Computed values

Formula & Symmetry & Case & observed & Method & Result \\
\hline
Sc2Se2Te & Immm, #71 & - & - & HSEsol & calculated smallest direct gap 2.069 eV; hole mass (harmonic mean over directions) 0.247 m_e \\
Mg2CdHgSe4 & Cm & (010) surface, 8.6 Å film & - & HSE06 & calculated smallest direct gap 2.571 eV \\
Fr2RbSb & P6_3/mmc, #194 & - & - & HISS & calculated smallest direct gap 0.624 eV \\
PbGeI4 & C2/m, #12 & - & - & HISS+SOC & calculated smallest direct gap 2.432 eV \\
K3F2Br(0 1 0) & Immm, #71 & 13.1 Å thick layer & - & HSE12 & calculated smallest direct gap 5.198 eV \\
AuTlS2(1 0 0) & P4/mbm, #127 & 7.4 Å thick layer & - & HSE06 & calculated smallest direct gap 1.695 eV \\
BaZnTiSe4 & - & thin film exposing the (100) face, approximately 12 Å thick, indexed in the ordered unit cell, with S on the outermost Se sites & - & HISS & calculated smallest direct gap 3.357 eV \\
VMoO5 & Cm & (010) surface, 7.4 Å film & bulk VMoO5 (P4/n): optical gap = 0.9 eV (direct allowed plot, lower of two edges, photoacoustic spectroscopy) & HSE06 & calculated smallest direct gap 0.541 eV \\
CsPdBr3 & C2/m & (010) surface, 5.4 Å film & - & rev-vdW-DF2 & calculated smallest direct gap 1.551 eV \\
Ga3AlPSb3 & - & (11-20) film, about 8 Å thick (on the ordered crystal's own axes), with As for the outermost Sb & - & HISS & calculated smallest direct gap 2.100 eV \\
Cu2CdSiS2Se2 & Fmm2 & (110) surface, 8.3 Å film & - & HISS & calculated smallest direct gap 1.546 eV \\
Au2SeCl2 & P-1, #2 & - & - & HSE06 & calculated smallest direct gap 1.309 eV; hole mass (harmonic mean over directions) 0.563 m_e \\
CsAg3Se2(1 0 0) & C2/m, #12 & 22.8 Å thick layer & - & sX-LDA & calculated smallest direct gap 0.793 eV \\
AgInHfS3 & Cmcm & - & - & HSE06 & calculated smallest direct gap 1.365 eV \\
Ba2CdAsBi & Cmc2_1, #36 & - & - & r2SCAN & calculated smallest direct gap 0.222 eV \\
Mg2SnSiAs4(1 0 0) & I-4, #82 & 12.0 Å thick layer & - & HISS & calculated smallest direct gap 1.667 eV \\
ZnAlPS & - & (11-20) film, about 13 Å thick (on the ordered crystal's own axes), with As for the outermost P & - & HSE06 & calculated smallest direct gap 2.799 eV \\
CuC4NH3I & P-1 & sheet, 1 layer & bulk CuC4NH3I (P-1): band gap = 2.28 eV (powder, diffuse reflectance) & HSE06+D3 & calculated smallest direct gap 1.781 eV \\
orthorhombic perovskite YInO3 & - & - & - & PBEsol & calculated smallest direct gap 2.774 eV \\
Rb2K2CdP2(11-20) & R-3m, #166 & 5.8 Å thick layer & - & r2SCAN & calculated smallest direct gap 0.751 eV \\
ZrP2O6F2 & P-3m1, #164 & isolated sheet, 1 monolayer & - & r2SCAN & calculated smallest direct gap 4.939 eV \\
BeCdO2(1 1 0) & I-42d, #122 & 8.2 Å thick layer & - & HSE03 & calculated smallest direct gap 3.026 eV \\
CaPtH4(1 0 0) & Immm, #71 & 9.6 Å thick layer & - & LDA & calculated smallest direct gap 1.262 eV \\
ordered Mg0.5Hg0.5I & - & thin film exposing the (11-20) face, ~8 Å thick, indexed on the ordered crystal's axes & - & rVV10 & calculated smallest direct gap 1.954 eV \\